Computed values

When Al5NiPdSr in Imm2 is calculated with vdW-DF2, the calculated band-gap energy is 0.00 eV. When RhRb5TeO2 in P4/mmm is calculated with DD-r²SCANH, the calculated band-gap energy is 3.43 eV. We ran BEEF-vdW on FeMn5Pt6 in C2/m and found that its calculated band-gap energy is 0.00 eV. When Cd2FeHgTe4 in Pmm2 (+2.25% uniaxial strain along [010], other dimensions held) is calculated with DFT (r2SCAN), the calculated band-gap energy is 0.58 eV. When Ni2Ta in Fd-3m is calculated with PBEsol+DMFT, the calculated band-gap energy is 0.00 eV. When SnBa6O8 in Fm-3m (-1.5% biaxial strain in the (001) plane) is calculated with hybrid DFT (HSE06), the calculated band-gap energy is 2.87 eV. When HfSiC2 in Pmc21 is calculated with r²SCAN50, the calculated band-gap energy is 3.27 eV. When WS2 in P-6m2 (at 2 GPa) is calculated with DSH, the calculated band-gap energy is 1.60 eV. When WS2 (P-6m2) is measured, the optical gap is 1.97 eV (film, 1 layer, optical absorption edge). We ran MS-PBEl on MgCdZn4Se6 in P3m1 (-2.25% uniaxial strain along [1-100], other dimensions held) and found that its calculated band-gap energy is 1.29 eV. When CdAg2SiSe3Te in Cm (at 0.5 GPa) is calculated with hybrid DFT (HSE06), the calculated band-gap energy is 1.22 eV. When Sn2NaYS4 in P2/m (on the lattice of YAgSn2S4) is calculated with hybrid DFT (HSE06), the calculated band-gap energy is 1.26 eV. We ran DFT (r2SCAN) on Al2B4N3As3 in Amm2 and found that its calculated band-gap energy is 0.68 eV. We ran HISS on Al3GaP2As2 in Amm2 (-2.4% biaxial strain in the (010) plane, other dimensions held) and found that its calculated band-gap energy is 2.04 eV. When CH2N4 in P1 is calculated with rev-vdW-DF2, the calculated band-gap energy is 4.92 eV. We ran hybrid DFT (HSE06) on InMnTi2 in P4/mmm and found that its calculated band-gap energy is 0.00 eV. When RhCu2Cl6 in R-3 is calculated with optB88-vdW+U, the calculated band-gap energy is 0.00 eV. When TiRhPtCu in Pmmm is calculated with r²SCAN+D3(BJ)-ATM, the calculated band-gap energy is 0.00 eV. We ran rVV10 on Ge3Cl2Br4 in P-3m1 and found that its calculated band-gap energy is 2.18 eV. When Ge2ZrF8 in C2/m is calculated with mBEEF, the calculated band-gap energy is 4.69 eV. We ran r²SCAN+rVV10 on Zn5Hg2S7 in R3m and found that its calculated band-gap energy is 0.72 eV. When Zn2Cd4MgTe7 in Imm2 (+2% uniaxial strain along [100], other dimensions held) is calculated with hybrid DFT (HSE06), the calculated band-gap energy is 1.70 eV. When SbSe2 in C2/m is calculated with HSE06+D3, the calculated band-gap energy is 1.29 eV. When MgCaPH in P63mc is calculated with hybrid DFT (HSE06), the calculated band-gap energy is 2.03 eV. We ran BEEF-vdW on Ga2Ni3IrMn2 in P-4m2 and found that its calculated band-gap energy is 0.00 eV.